Computed values

| Compound | Symmetry | Case | Theory | Remark | Result | experiment |
|---|---|---|---|---|---|---|
| Ga3Al2As5 | R3m | neutral Ga-on-As antisite (site 1 of 5), 40-atom cell | r2SCAN | doubtful | net spin magnetic moment per cell 0.148 μB; maximum atom-resolved spin moment 0.014 μB | - |
| ε-TaN | P-62m | - | MACE-MPA-0 (machine-learned potential) | - | atomic volume 11 A^3/atom | volume = 11.34 Å³/atom (diffraction) |
| TaWCN | Pmm2 | - | r2SCAN | - | N(E) within ~0.4 eV of EF 0.081 states/eV per atom | - |
| InGa3As2Sb2 | P3m1 | Mg substituting for Ga (site 3 of 3), under +1.6% of biaxial strain in the (0001) plane, 1 in 12 | MACE-MPA-0+D3(BJ) (machine-learned potential) | - | substitutional energy -0.4 eV | - |